r2SCAN+U+rVV10 predicts that RbBa2Cr2F11 in I4/mmm has a maximum local magnetic moment of 2.37 μ_B, a net magnetization of 0.00 T and a magnetic energy difference ΔE = E_other − EFM (lowest-energy other order) of -13 meV per magnetic atom. r2SCAN gives ScMgGa in P63/mmc a crystallographic density Dx of 4.01 g/cm³, an energy above the convex hull of competing phases of -7 meV per atom, a crystal binding energy relative to isolated atoms of 3.34 eV atom⁻¹ and a density of states at the Fermi energy of 0.17 per eV per atom. Experimentally, V2O3 (R-3c) has a volume of 9.88 Å³/atom (diffraction). r2SCAN gives corundum-type V2O3 in R-3c a volume of 9.9 Å^3/atom. HSEsol predicts that CsBaTaO4 in Pnma has a volume of 16.7 Å^3/atom.